DFT results

| crystal | symmetry | system | functional | remark | result | observed |
|---|---|---|---|---|---|---|
| Zr8TeSe2S | P2/m | 2 + 2 superlattice | HSE06 hybrid DFT | - | formation energy -0.99 eV/atom | - |
| MnZnMo2O8 | P-1 | 2/2 superlattice | DFT (PBEsol) | - | net spin moment 0.42 μB per atom | - |
| Ga2RuIr | Fm-3m | - | vdW-DF2 | - | D(E) averaged from about 0.4 eV below to about 0.4 eV above E_F 0.370 states/eV per atom | - |
| Ba2La4FeCo | R3m | 1/1 superlattice | r2SCAN meta-GGA | - | formation energy 0.20 eV/atom | - |
| lutetium oxybromide | - | 2D sheet, bilayer, 0° twist, Br atop O | r2SCAN+D3(BJ) | - | ionization potential (IP) 7.43 eV | - |
| ordered Mo0.5W0.5CrNi | Pmma | 2/2 superlattice | DFT (PBEsol) | - | formation energy 0.02 eV/atom | - |
| ordered Al0.5Ga0.5N | P3m1 | 1/1 superlattice | r2SCAN meta-GGA | - | compression modulus 205 GPa | - |
| ordered CuAl0.5Ga0.5Te2 | I-4 | 1/1 superlattice | DFT-LDA | doubtful: it includes the strain energy of another functional's geometry | formation energy -0.17 eV/atom | - |
| tetragonal zirconium trialuminide | - | - | DFT (PBEsol) | - | formation energy -0.51 eV/atom | formation enthalpy -206 kJ/mol (at 298 K, by solution calorimetry) |
| ordered Ba0.5Sr0.5SnN2 | P2221 | 2/2 superlattice | HSE06 hybrid DFT | - | density ρ 6.064 g/cc; mean NN distance 2.215 Å; a-axis lattice constant 5.977 Å; b-axis lattice constant 7.936 Å; lattice parameter c 5.986 Å; average distance from Ba to its 4 nearest neighbors 2.704 Å | - |
| UCo4Sn | F-43m | - | PBEsol+SOC | - | D(E) averaged from about 0.4 eV below to about 0.4 eV above E_F 1.443 states/eV per atom | - |
| tetragonal silicon disulfide | - | - | r2SCAN meta-GGA | - | G_H 22.10 GPa; VRH Young's modulus 53.33 GPa; C11 59.65 GPa; C12 -2.38 GPa; C13 29.54 GPa; C33 55.70 GPa | - |
| Ta3Al | Cmcm | - | DFT (PBEsol) | doubtful: two programs disagree under PBEsol | extinction coefficient at 589 nm 3.186; extinction coefficient at 193 nm 2.073 | - |
| MnFeNi4Ga2 | P4/mmm | - | DFT (PBEsol) | - | a-axis lattice constant 3.682 Å; lattice parameter c 6.753 Å; density ρ 8.795 g/cc; mean NN distance 2.496 Å; average distance from Ga to its 12 nearest neighbors 2.533 Å | - |
| CrNi4 | I4/m | - | MS0 | - | calculated energy gap 0.00 eV | - |
| CrMoB3 | C2/m | 2/2 superlattice | DFT (PBEsol) | - | average distance from Cr to its 7 nearest neighbors 2.247 Å; average distance from Mo to its 7 nearest neighbors 2.299 Å | - |
| BaPtGaSnGe | Aem2 | 1 + 1 superlattice | r2SCAN meta-GGA | - | formation energy -0.71 eV/atom | - |
| Pd2AgHg | P4/mmm | - | r2SCAN meta-GGA | - | formation energy -0.17 eV/atom | - |
| Cs2HfF4Br2 | C2/m | - | rSCAN | doubtful: it includes the strain energy of another functional's geometry | formation energy -3.12 eV/atom | - |
| Hf2NiCu3AlGa | P3m1 | 2 + 2 superlattice | r2SCAN meta-GGA | - | calculated energy gap 0.00 eV | - |
| Co2V2Se3S3 | Pm | 1 + 1 superlattice | MACE-MPA-0 (machine-learned potential) | - | elastic Debye temperature θ_D 337.4 K | - |
| Ir2Si | Pnma | - | r2SCAN meta-GGA | - | formation energy -0.49 eV/atom | - |
| hexagonal Gd2O3 | P-3m1 | - | HSE06+BSE | doubtful | lowest direct exciton binding energy 0.780 eV; index of refraction n at a wavelength of 589 nm accounting for electron-hole attraction 2.093 | Gd2O3 (C, Ia-3): refractive index 1.977 (at 589 nm) |
| zinc-blende CdSe | F-43m | - | r2SCAN meta-GGA | - | G_H 15.34 GPa; VRH Young's modulus 41.94 GPa; C11 63.76 GPa; C12 46.68 GPa; C44 22.71 GPa; isotropic Poisson ratio (VRH) 0.367 | CdSe (F-43m): Young's modulus 53 GPa (film, on GaSb (211)B substrate, nanoindentation); CdSe (P63mc): shear modulus 15.3 GPa, Poisson's ratio 0.38 (polycrystal, 295 K, from pulse-echo speeds of sound) |
| ordered Cs0.5Rb0.5CuS0.5Se0.5 | Amm2 | 1/1 superlattice | r2SCAN meta-GGA | - | mean atomic volume 33.7 Å³/atom | - |
| ZnAsP | R3m | - | WC | - | D(E) averaged from about 0.4 eV below to about 0.4 eV above E_F 0.312 states/eV per atom | - |
| hcp Sn | P63/mmc | - | DFT (PBEsol) | - | mean atomic volume 26.3 Å³/atom | Sn (I41/amd): volume 27.06 Å³/atom (298 K, diffraction) |
| Ru3Co2Cu | P3m1 | - | DFT-LDA | doubtful: it includes the strain energy of another functional's geometry | formation energy 0.15 eV/atom | - |
| ordered Ba0.5Sr0.5AuSi | P-6m2 | 1/1 superlattice | WC | - | mean atomic volume 25.2 Å³/atom | - |
| SrCdBiH | P4/nmm | - | r2SCAN+D4 | - | m_e* 0.19 mₑ | - |
| Ba2CPNBr2 | Cm | - | MS2 | - | mean atomic volume 30.6 Å³/atom | - |
| Sc2ZrO | P63/mmc | - | r2SCAN meta-GGA | - | mean atomic volume 17.5 Å³/atom | - |